First-principles data

scheelite-type LuVO4 [I41/a] was studied in HSE, where its calculated lowest direct bandgap equals 4.18 eV. As measured, LuVO4 (I41/amd) has a band gap of 3.79 eV (normal-incidence reflectance maximum).
platinum diiodide [No. 14] was studied in HSE, where its calculated lowest direct bandgap equals 1.84 eV.
Within HSE, RbCl [Pm-3m] is found to have a calculated lowest direct bandgap of 6.43 eV. In experiments on RbCl (Fm-3m), the band gap is 8.3 eV.
Within r²SCAN+rVV10, Li$_2$SiP$_2$ [No. 9] is found to have a calculated lowest direct bandgap of 2.05 eV.
Within HSE, LuSF [No. 62] is found to have a calculated lowest direct bandgap of 3.79 eV.
Within HSE, SrHgS$_2$ [No. 166] is found to have a calculated lowest direct bandgap of 3.83 eV, a theoretical density of 4.27 g/cm3 and a decomposition energy (negative if stable) of 36 meV atom⁻¹.
Within HSE, huntite-type YGa3(BO3)4 [R32] is found to have a calculated lowest direct bandgap of 7.00 eV.
Pb2CuIn3Se7 [Cm] was studied in HSE, where its calculated lowest direct bandgap equals 1.42 eV.
InAlS$_3$ [No. 4] was studied in HSE06+D3, where its calculated lowest direct bandgap equals 3.20 eV, its theoretical density equals 3.47 g/cm3 and its decomposition energy (negative if stable) equals 62 meV atom⁻¹.
Within HSE, LuAsO4 [I41/amd] is found to have a calculated lowest direct bandgap of 5.98 eV.
Mg$_7$HgTa$_4$O$_{18}$ [No. 143] was studied in HSE, where its calculated lowest direct bandgap equals 4.28 eV.
Within HSE, Bi$_3$SbTe$_2$Se$_4$ [No. 160] is found to have a calculated lowest direct bandgap of 1.03 eV.
Within HSE, La2MgO4 [Cmce] is found to have a calculated lowest direct bandgap of 4.56 eV.
Within r²SCAN, Sr$_2$ZnP$_2$ [No. 59] is found to have a calculated lowest direct bandgap of 0.70 eV.
Within HSE, half-Heusler TiPtSn [No. 216] is found to have a calculated lowest direct bandgap of 2.18 eV.
Tl$_2$ZnF$_4$ [No. 139] was studied in r²SCAN, where its calculated lowest direct bandgap equals 4.04 eV.
Rb$_5$Lu$_3$F$_{14}$ [No. 128] was studied in HSE, where its calculated lowest direct bandgap equals 8.22 eV.
Within HSE, Rb$_2$Zn$_3$Te$_2$Se$_2$ [No. 5] is found to have a calculated lowest direct bandgap of 2.10 eV, a theoretical density of 4.75 g/cm3 and a decomposition energy (negative if stable) of 43 meV atom⁻¹.
Within HSE, cesium hexafluorostannate(IV) [No. 164] is found to have a calculated lowest direct bandgap of 8.00 eV, a theoretical density of 4.56 g/cm3 and a decomposition energy (negative if stable) of -57 meV atom⁻¹.
tungsten disulphide [No. 160] was studied in HSE06+D3, where its calculated lowest direct bandgap equals 2.51 eV, its theoretical density equals 8.20 g/cm3 and its decomposition energy (negative if stable) equals -910 meV atom⁻¹. In the lab, it shows a smallest direct gap of 2.06 eV (3R, 77 K, A exciton transition energy, exciton binding not added) and a density of 7.73 g/cm³ (3R).
BiGaSe$_3$ [No. 12] was studied in HSE, where its calculated lowest direct bandgap equals 1.24 eV and its calculated SOC-corrected band gap equals 0.81 eV.
Within HSE, Hg3Se2Cl2 [I213] is found to have a calculated lowest direct bandgap of 2.96 eV. In experiments on it, the band gap is 3.2 eV.
Within HSE, K$_2$LuScS$_4$ [No. 10] is found to have a calculated lowest direct bandgap of 3.00 eV and a theoretical density of 3.69 g/cm3.
Within r²SCAN+rVV10, monoclinic TmAg2AsS4 [C2, no. 5] (remark: 4f levels left out) is found to have a calculated lowest direct bandgap of 1.74 eV.